{"compound": "AlBa3FO4", "space_group": "I4/mcm", "method": "PBEsol", "remark": "without LO-TO splitting", "highest-frequency Γ mode without LO–TO splitting [cm⁻¹]": 686}
{"compound": "Co2GaLiO4", "space_group": "I-42m", "method": "MACE-MPA-0 (machine-learned potential)", "remark": "not the ground state; without LO-TO splitting", "highest-frequency Γ mode without LO–TO splitting [cm⁻¹]": 565}
{"compound": "SeV2", "space_group": "P4/nmm", "system": "with the lattice vectors of V2Te", "method": "r2SCAN+D3(BJ)", "remark": "without LO-TO splitting", "highest-frequency Γ mode without LO–TO splitting [cm⁻¹]": 324}
{"compound": "ordered Cd0.125Zn0.875S0.875Se0.125", "space_group": "P3m1", "method": "PBEsol", "remark": "without LO-TO splitting", "highest-frequency Γ mode without LO–TO splitting [cm⁻¹]": 335}
{"compound": "Heusler Co2HfSn", "method": "PBEsol", "remark": "without LO-TO splitting", "highest-frequency Γ mode without LO–TO splitting [cm⁻¹]": 200}
{"compound": "Cu2ZnBr4", "space_group": "P-42m", "system": "at 4.5 GPa", "method": "PBEsol", "remark": "without LO-TO splitting", "highest-frequency Γ mode without LO–TO splitting [cm⁻¹]": 235}
{"compound": "ordered Al0.25In0.75N", "space_group": "P-43m", "method": "r2SCAN", "remark": "without LO-TO splitting", "highest-frequency Γ mode without LO–TO splitting [cm⁻¹]": 647}
{"compound": "MgCuAl", "space_group": "Imma", "method": "PBEsol", "remark": "without LO-TO splitting", "highest-frequency Γ mode without LO–TO splitting [cm⁻¹]": 433}
{"compound": "NaSrAlH6", "space_group": "F-43m", "system": "+3% shear strain between [001] and [110]", "method": "r2SCAN+D4", "remark": "without LO-TO splitting", "highest-frequency Γ mode without LO–TO splitting [cm⁻¹]": 1591}
{"compound": "BaZrAs2O8", "space_group": "C2/m", "method": "PBEsol", "remark": "without LO-TO splitting", "highest-frequency Γ mode without LO–TO splitting [cm⁻¹]": 924}
{"compound": "CuGa5Y", "space_group": "P4/mmm", "method": "PBEsol", "remark": "without LO-TO splitting", "highest-frequency Γ mode without LO–TO splitting [cm⁻¹]": 228}
{"compound": "GeMoP", "space_group": "P4/nmm", "method": "PET-MAD-S 1.6 (machine-learned potential)", "remark": "without LO-TO splitting", "highest-frequency Γ mode without LO–TO splitting [cm⁻¹]": 332}
{"compound": "AgAuCl6", "space_group": "R-3", "method": "PBEsol", "remark": "without LO-TO splitting", "highest-frequency Γ mode without LO–TO splitting [cm⁻¹]": 307}
{"compound": "AuCu2Zr", "space_group": "Pmm2", "method": "EAM (force field)", "remark": "doubtful: it relaxed to a cell whose proportions differ from the given one's by over 8%; without LO-TO splitting", "highest-frequency Γ mode without LO–TO splitting [cm⁻¹]": 205}
{"compound": "GeRu2Zr", "space_group": "P4/mmm", "method": "PBEsol", "remark": "without LO-TO splitting", "highest-frequency Γ mode without LO–TO splitting [cm⁻¹]": 248}
{"compound": "full-Heusler LuPd2Sn", "method": "MACE-MPA-0 (machine-learned potential)", "remark": "without LO-TO splitting", "highest-frequency Γ mode without LO–TO splitting [cm⁻¹]": 133}
{"compound": "AlIrRhTi", "space_group": "I-4m2", "method": "r2SCAN", "remark": "without LO-TO splitting", "highest-frequency Γ mode without LO–TO splitting [cm⁻¹]": 337}
{"compound": "2H-S2W", "system": "sheared by +3.38% between the [11-20] and [0001] axes", "method": "LDA", "remark": "without LO-TO splitting", "highest-frequency Γ mode without LO–TO splitting [cm⁻¹]": 442, "experiment": "S2W (P63/mmc): highest zone-centre phonon = 438 cm⁻¹ (at 300 K, by infrared reflectance, on a pressed pellet)"}
{"compound": "CaOsPtSi2", "space_group": "I-4m2", "method": "HSE06", "remark": "without LO-TO splitting", "highest-frequency Γ mode without LO–TO splitting [cm⁻¹]": 451}
{"compound": "NTi2Zr", "space_group": "Cmmm", "method": "PBEsol", "remark": "without LO-TO splitting", "highest-frequency Γ mode without LO–TO splitting [cm⁻¹]": 651}
{"compound": "AgLiO4Sr2", "space_group": "P4/mmm", "system": "ε = +3% along [001], all other strain components zero", "method": "AM05", "remark": "without LO-TO splitting", "highest-frequency Γ mode without LO–TO splitting [cm⁻¹]": 569}
{"compound": "Ba5Bi2OTe", "space_group": "P4/mmm", "method": "MACE-MPA-0 (machine-learned potential)", "remark": "without LO-TO splitting", "highest-frequency Γ mode without LO–TO splitting [cm⁻¹]": 155}
{"compound": "ordered Ga0.75Al0.25P0.25As0.75", "space_group": "Amm2", "method": "PBEsol", "remark": "without LO-TO splitting", "highest-frequency Γ mode without LO–TO splitting [cm⁻¹]": 374}
{"compound": "As3BN4", "space_group": "P-43m", "system": "with the lattice vectors of In3BN4", "method": "PBEsol", "remark": "without LO-TO splitting", "highest-frequency Γ mode without LO–TO splitting [cm⁻¹]": 700}